Calculated properties

According to PET-OMat-S (machine-learned potential), tetragonal Ca₂PdIn (P4/mmm) (remark: doubtful: it relaxed to a cell whose proportions differ from the given one's by over 8%) has an incompressibility of 42 GPa.
According to HSE06 hybrid DFT, tetragonal WPd₃ (I4/mmm) (on the lattice of NbPd3) has a lowest optical-branch frequency at the BZ center (negative for an imaginary mode) of 101.5 1/cm.
According to r2SCAN meta-GGA, hexagonal InFeO3 (P63/mmc) (at 9 GPa) (remark: not the ground state; without LO-TO splitting) has a maximum zone-center phonon frequency (no LO-TO splitting) of 690 1/cm.
At the GW (G₀W₀@HSE06) level, 1T-SnSe2 (P-3m1) (+1.5% uniaxial strain along [1-100]) shows a theoretical E_g^dir of 1.968 eV. Experiment gives unstrained SnSe2 (CdI2 type (C6), P-3m1) a smallest direct gap of 1.62 eV (direct transition, optical absorption).
At the r2SCAN+D3(BJ) level, cubic Cd₆ZrO₈ (Fm3̄m) (remark: doubtful) shows a static dielectric constant of 16.
At the HISS level, tetragonal Nb₂Ru (P4/mmm) shows a volume of 16 Å3/atom.
At the DFT-LDA level, tetragonal BaCa₂Mg (P4/mmm) shows an electronic DOS in a window of about ±0.2 eV centered on the Fermi energy of 1.341 states/eV per atom and a Fermi-surface average of v_F of 2.590 10⁵ m/s.
At the r2SCAN meta-GGA level, orthorhombic LaYPt₂ (Amm2) (+0.8% biaxial strain in the (001) plane) shows a theoretical band gap of 0.0 eV.
According to PBEsol0, orthorhombic MgCdZn₃O₅ (Imm2) has a theoretical band gap of 2.8 eV.
According to vdW-DF3-opt2, tetragonal Si₅Sn (I4̄m2) has a ΔE_f of 0.1 eV atom⁻¹.
According to r2SCAN meta-GGA, tetragonal AgCu₂AuSn₂ (I4mm) (+3.6% shear strain between [110] and [001]) has a lowest optical-branch frequency at the BZ center (negative for an imaginary mode) of 45.19 1/cm.
According to r2SCANh, rhombohedral CsRb₂Na₃Bi₂ (R3̄m) has a volume of 45 Å3/atom.
According to HSE06 hybrid DFT, PtCd2 (Cmcm) (on the lattice of PtAg2) has a theoretical band gap of 0.0 eV.
At the r2SCAN meta-GGA level, Al2PAs (Pmc21) (remark: without LO-TO splitting) shows a maximum zone-center phonon frequency (no LO-TO splitting) of 426 1/cm.
According to DFT (PBEsol), orthorhombic Al₂Co₃RhNi₂ (Fmmm) has a Poisson's ratio (Hill) of 0.338, a longitudinal sound speed in the polycrystalline material of 6.012 km/s, a transverse wave speed c_T in a polycrystalline solid of 2.973 km/s and a Debye temperature derived from elastic moduli of 440.1 K.
At the DFT (PBEsol) level, tetragonal Ti₂PtAg (P4/mmm) shows an elastic stiffness coefficient c13 of 147.9 GPa, an elastic stiffness coefficient c33 of 258.4 GPa, an elastic stiffness coefficient c44 of 97.87 GPa, a free-carrier plasma energy averaged over all directions of 5.714 eV, a Drude ħω_p (ab-plane component) of 5.590 eV and a c-axis Drude plasma frequency of 5.956 eV.
At the r2SCAN meta-GGA level, BeZn2OTe2 (P63mc) shows a theoretical band gap of 0.0 eV.
At the r2SCAN+rVV10 level, rhombohedral Pb₂Zn₄S₅Se (R3m) shows a hole effective mass m_h* harmonically averaged over directions of 0.523 m₀.
According to DFT (PBEsol), NiTeSe (Pmn21) has a ΔE_f of -0.3 eV atom⁻¹.
According to r2SCAN meta-GGA, tetragonal K₂Ca₂BiAs (P4mm) (+1.5% biaxial strain in the (001) plane) has an out-of-plane strain normal to (001) of -1.304 %.
At the r2SCAN meta-GGA level, tetragonal Rb₄SSe (P4/mmm) (-0.5% biaxial strain in the (001) plane) shows a lattice parameter a of 5.561 Å, a lattice parameter c of 7.950 Å, a density of 3.059 g/cm^3, an avg. NN distance r_NN of 3.396 Å, a smallest first-neighbour distance of rubidium of 3.386 Å and a largest Rb–ligand distance in the first coordination shell of 4.087 Å.
At the r2SCAN meta-GGA level, orthorhombic FeNi₄ (Immm) (+3% biaxial strain in the (100) plane) shows a net magnetic moment μ of 1.2 Bohr magnetons per atom. Measurements on unstrained Fe0.2Ni0.8 (alloy, Fm-3m) find a saturation moment per atom of 1.03 μB (magnetisation).
At the HISS level, triclinic Y₄AlGa₃O₁₂ (P1̄) shows a theoretical band gap of 7.6 eV.
According to DFT (PBEsol), RbHg2InSe4 (I222) (on the lattice of CsHg2InSe4) (remark: without LO-TO splitting) has a maximum zone-center phonon frequency (no LO-TO splitting) of 240 1/cm.